AgCu$_{5}$I$_{6}$ [Pm, #6], [010] axis strained uniaxially by +1.5%
functional: GFN1-xTB (tight binding)
average electron effective mass: 0.20 m_e

MnPdPtNi [Pmmm, #47]
functional: DFT-PBEsol
net magnetic moment μ: 1.18 μ_B/atom

trigonal selenium [P3$_{2}$21, #154]
functional: PBE+D3(BJ)
volume: 24.4 A^3/atom
experiment: volume = 27.10 Å³/atom (diffraction)

ordered ZnS$_{0.6}$Se$_{0.4}$ [Cm, #8], +3% [001] uniaxial strain, lateral dimensions fixed
functional: DFT-r2SCAN
directional harmonic mean hole mass ⟨1/m$_{h}$*⟩⁻¹: 0.359 m_e
energy difference ΔE with respect to the unstrained lattice: 7.362 meV per atom
longitudinal stress in uniaxial tension (+) or compression (−): 3.853 GPa

ordered W$_{0.5}$Mo$_{0.5}$Al$_{5}$ [P312, #149], external pressure of 12 GPa
functional: DFT-PBE
density of electronic states g(E) within roughly 0.4 eV on either side of the Fermi level: 0.167 states/eV per atom

GeSiCSn [P3m1, #156]
functional: DFT-r2SCAN
volume: 18.5 A^3/atom

Zr$_{6}$NbGeO$_{16}$ [C2, #5]
functional: MACE-MPA-0 (machine-learned potential)
bulk modulus K: 199 GPa

Rb2NaFeSi2 [Ibam]
functional: DFT-PBE
a-axis length: 6.399 Å
cell parameter along the b axis: 23.28 Å
cell parameter along the c axis: 5.677 Å

CuNbO$_{3}$ [R3c, #161]
functional: DFT-PBEsol
energy difference ΔE with respect to the R$\bar{3}$c phase: -0.65 meV per atom

ordered Si$_{0.5}$Ge$_{0.5}$ [P$\bar{6}$m2, #187], (10$\bar{1}$0) biaxial strain, ε$_{∥}$ = +2.4%, ε$_{⊥}$ = 0
functional: GFN1-xTB (tight binding)
lowest zone-center optical phonon frequency (negative if imaginary): 49.95 cm⁻¹

AgAu$_{3}$ [Pm$\bar{3}$m, #221], with the lattice vectors of CuAu$_{3}$
functional: PET-OMat-S (machine-learned potential)
bulk modulus K: 192 GPa

DyFe4Zn8 [Fmmm]
functional: DFT-PBE
volume: 14.8 A^3/atom

TaOTe [Pmn21], at 5 GPa
functional: DFT-PBEsol
density of electronic states g(E) within roughly 0.2 eV on either side of the Fermi level: 0.579 states/eV per atom

Hf$_{2}$S$_{3}$O [P2$_{1}$, #4]
functional: DFT-PBE
a-axis length: 5.844 Å
cell parameter along the b axis: 5.983 Å
cell parameter along the c axis: 6.601 Å
ρ: 6.782 g cm⁻³
⟨d$_{NN}$⟩: 2.299 Å
β (conventional cell): 95.47 degrees

KMnP2S7 [C2]
functional: PET-OMat-S (machine-learned potential)
Hill shear modulus: 7.20 GPa
Hill-averaged Young's modulus: 18.37 GPa
polycrystalline Poisson's ratio ν (Hill average): 0.276
polycrystalline longitudinal sound velocity: 3.175 km/s
v$_{t}$ (polycrystal): 1.766 km/s
elastic Debye temperature θ$_{D}$: 200.6 K

TaVN$_{2}$ [P$\bar{6}$, #174], (0001) biaxial strain, ε = +1%
functional: PET-OMAD-S (machine-learned potential)
volume: 10.5 A^3/atom

SiPbN$_{2}$F$_{2}$ [Cmmm, #65]
functional: SevenNet-l3i5 (machine-learned potential)
remark: doubtful: it includes the strain energy of another functional's geometry
formation energy: -0.85 eV/atom

Al2InGaO6 [R3], +1.6% uniaxial strain along [11-20], other dimensions held
functional: DFT-PBEsol
⟨d$_{NN}$⟩: 1.919 Å
minimum distance from In to its nearest neighbors: 2.080 Å
distance from indium to the furthest atom in its first coordination sphere: 2.309 Å

WTi$_{3}$N$_{4}$ [P$\bar{3}$m1, #164]
functional: DFT (LDA)
ρ: 8.400 g cm⁻³
⟨d$_{NN}$⟩: 2.115 Å
a-axis length: 2.864 Å
cell parameter along the c axis: 10.67 Å
⟨d$_{NN}$⟩ (Ti site, 6-fold coordination): 2.109 Å

La$_{2}$ScFeO$_{6}$ [R$\bar{3}$, #148], external pressure of 20 GPa
functional: DFT-PBE
net magnetic moment μ: 0.10 μ_B/atom

Pt2ZnSn [F-43m]
functional: DFT-PBE
density of electronic states g(E) within roughly 0.2 eV on either side of the Fermi level: 0.504 states/eV per atom
avg. Fermi velocity v$_{F}$: 6.665 10⁵ m/s

Ti4Cr2Ge5 [Ibam]
functional: DFT-PBE
net magnetic moment μ: 0.00 μ_B/atom

KLaZrNbO$_{6}$ [F$\bar{4}$3m, #216], external pressure of 5 GPa
functional: DFT-PBEsol
a-axis length: 8.055 Å
ρ: 5.822 g cm⁻³
⟨d$_{NN}$⟩: 2.158 Å
minimum distance from La to its nearest neighbors: 2.848 Å
distance from lanthanum to the furthest atom in its first coordination sphere: 2.848 Å
relative volume change: -2.547 %

Co6GeSi5 [Pmm2], -1.5% uniaxial strain along [001]
functional: DFT-PBEsol
volume: 11.1 A^3/atom